Q: What does r²SCAN give for BaFeN3 (space group C2/m)?
A: The volume is 18.8 Å³ per atom.

Task: estimate the r²SCAN result for YMg3Ni (space group P21/m).
Answer: volume 21.2 Å³ per atom

Q: What does r²SCAN give for PdAg6Au2 (space group C2/m)?
A: The volume is 17.2 Å³ per atom.

Q: What does r²SCAN give for CaPdAs (space group Pnma)?
A: The volume is 19.7 Å³ per atom.

Q: What does r²SCAN give for Ca4Pt3Au (space group P4/mmm)?
A: The volume is 21.5 Å³ per atom.

Q: What does r²SCAN give for AgNi5Se8 (space group F-43m)?
A: The volume is 18.8 Å³ per atom.

Task: estimate the r2SCAN+rVV10 result for CsScUS5 (space group Cmcm).
Answer: volume 25.7 Å³ per atom

Task: estimate the r²SCAN result for Sr2Ag9In3 (space group Cmcm).
Answer: volume 21.7 Å³ per atom

Task: estimate the r2SCAN+U+rVV10 result for LiTl2CrCl6 (space group P-3m1).
Answer: volume 23.8 Å³ per atom

Q: What does r²SCAN give for CsTlTiO3 (space group Cmcm)?
A: The volume is 20.2 Å³ per atom.

Task: estimate the r²SCAN result for Y2AuGa2 (space group C2/m).
Answer: volume 21.9 Å³ per atom

Task: estimate the r2SCAN+rVV10 result for SrPbGeS4 (space group P21/m).
Answer: volume 24.6 Å³ per atom

Q: What does r²SCAN give for FePS (space group Pmn21)?
A: The volume is 13.4 Å³ per atom.

Q: What does r²SCAN give for PaPuO6 (space group I4/m)?
A: The volume is 18.0 Å³ per atom.

Task: estimate the r²SCAN result for Sr2Rh2Al (space group Immm).
Answer: volume 23.1 Å³ per atom

Task: estimate the r²SCAN result for Ru (space group R-3m).
Answer: volume 13.5 Å³ per atom
As measured, Ru (P63/mmc) has a volume of 13.57 Å³/atom (diffraction).

Q: What does r2SCAN+rVV10 give for Fr2RuBr6 (space group Fm-3m)?
A: The volume is 34.1 Å³ per atom.

Q: What does r²SCAN give for ScMnGe (space group P4/nmm)?
A: The volume is 17.4 Å³ per atom.

Task: estimate the r²SCAN result for Y3Mg3PdPtCu (space group P-6).
Answer: volume 21.3 Å³ per atom

Q: What does r²SCAN give for Ti6FeAl2 (space group P-62m)?
A: The volume is 16.1 Å³ per atom.

Q: What does r2SCAN+rVV10 give for Li3CePa2Te6 (space group C2/m)?
A: The volume is 29.4 Å³ per atom.

Q: What does r2SCAN+U+rVV10 give for MoH2Br6 (space group P-1)?
A: The volume is 25.9 Å³ per atom.

Q: What does r²SCAN give for SnF3 (space group P42/mcm)?
A: The volume is 14.7 Å³ per atom.

Q: What does r²SCAN give for RbNaSO4 (space group P21/m)?
A: The volume is 15.0 Å³ per atom.